First-principles data

formula  space group  system  functional  remark  result  measured
SrCu2GeSe4  #121  -  DFT-PBEsol  -  B0 49 GPa  -
CrTeO6  P4/mmm  -  CHGNet 0.3.0 (machine-learned potential)  -  volume 13.4 Å³ per atom  -
W2RuNi  P4/mmm  -  HSE03  -  theoretical electronic band gap 0.00 eV  -
Mn2CoNi9  P4/mmm  -  DFT-r2SCAN  -  magnetization M 1.29 μB/atom  -
Cs2PbHgCl6  #225  uniaxial strain ε = -3.6% along [111]  DFT-HSE06  -  theoretical direct band gap 3.165 eV; mh* (harmonic average over directions) 0.469 m₀; strain energy per atom 3.222 meV atom⁻¹; axial stress under uniaxial loading (tensile positive) -0.788 GPa  -
ZrTi2Pt3Si3  #156  biaxial ε∥ = -1%, (0001) plane  DFT-HSE06  doubtful: the result may have an error that comes from the set-up or the analysis  electron effective mass m* 0.72 m₀  -
Hf2Fe7  C2/m  -  DFT-PBEsol  -  DOS within ~0.2 eV of EF 0.992 states/eV per atom; spin polarisation of the electronic states near the Fermi level -21.86 %; max. atomic spin moment ms 2.113 Bohr magnetons  -
Au4Ag2Li3  #12  -  SOGGA  -  DOS within ~0.2 eV of EF 0.248 states/eV per atom  -
Ir2TeSeF2  #156  ordered, space group P3m1, 50% unlike pairs  rev-vdW-DF2  -  volume 17.7 Å³ per atom  -
HgAsP  #156  -  DFT-PBEsol  without LO-TO splitting  highest-frequency Γ mode without LO–TO splitting 407 1/cm  -
BaHOI  P63mc  -  SevenNet-0 (machine-learned potential)  -  second-order elastic constant C44 5.77 GPa; polycrystalline Poisson's ratio ν (Hill average) 0.326; polycrystalline longitudinal sound velocity 2.898 km s⁻¹; transverse sound velocity vt of the polycrystalline aggregate 1.474 km s⁻¹; Debye temperature (elastic) 163.1 K  -
NbAu  #123  -  PBEsol+DMFT  -  largest long-lived d-shell local moment in the paramagnetic state 0.163 Bohr magnetons; largest equal-time local magnetic moment of any d shell 1.763 Bohr magnetons; quasiparticle mass enhancement 1/Z 1.132  -
HfTi3WC5  #160  -  PET-OMat-S (machine-learned potential)  -  volume 10.7 Å³ per atom  -
In5AlAs2P4  #1  -  DFT-HSE06  -  largest As–ligand distance in the first coordination shell 2.646 Å  -
SrCaZr3O8  Cm  -  DFT (LDA)  doubtful  mh* (harmonic average over directions) 2.034 m₀  -
HfPdNiAl  #164  -  optPBE-vdW  -  reflectance at 589 nm 42.57 %; index of refraction at 589 nm 3.298; k at 589 nm 2.121; index of refraction at 193 nm 1.413; k at 193 nm 1.963  -
SrRu2O6  #193  -  DFT-r2SCAN  -  formation energy from the elements -1.61 eV atom⁻¹  -
BiP  C2/m  at 0.5 GPa  DFT-PBEsol  doubtful  mean Fermi velocity ⟨vF⟩ 8.090 10⁵ m/s  -
AuCuZn2  #59  -  HSEsol  -  volume 14.0 Å³ per atom  AuCuZn2 (Fm-3m): volume = 14.26 Å³/atom (diffraction)
Ba3In2As2P2  #8  biaxial ε∥ = +1.5%, (001) plane  GW (G0W0 from r2SCAN)  -  theoretical electronic band gap 0.74 eV  -
SnPb5O8  P-1  -  MVS  -  median energy of optical excitations 5.961 eV  -
K2Al2S3Te  #5  -  PBEsol+D3(BJ)  -  electron effective mass m* 0.30 m₀  -
AgCuCdSiS4  #82  -  MACE-MPA-0 (machine-learned potential)  -  volume 21.2 Å³ per atom  -
CH3F2NOS  P-1  -1% biaxial strain in the (100) plane  rVV10  -  theoretical direct band gap 4.485 eV  -
NbMoAl6  #123  uniaxial strain ε = -3% along [001]  DFT-PBEsol  -  volume 15.0 Å³ per atom  -
C4Cl4S3  #2  -  HSE06+D3(BJ)  -  electron effective mass m* 1.46 m₀  -
SrMg5Te6  #12  -  DFT-r2SCAN  -  mh* (harmonic average over directions) 0.350 m₀  -
Ge3Sn8C  P3m1  -  MACE-MPA-0 (machine-learned potential)  -  lowest Γ-point phonon frequency excluding acoustic modes (imaginary reported as negative) 17.41 1/cm  -
Ba2PbZr3O9  C2  +3.6% biaxial strain in the (100) plane, other dimensions held  DFT-HSE06  -  theoretical electronic band gap 4.65 eV  -
Fe2CuAl2Ga  #139  -  MVS  -  magnetization M 0.63 μB/atom  -
Sn7Si2C3  #156  -  OFR2  -  DOS within ~0.4 eV of EF 0.381 states/eV per atom  -
Ag2HgSnTe4  Pmm2  -  TASK  -  DOS within ~0.4 eV of EF 0.139 states/eV per atom  -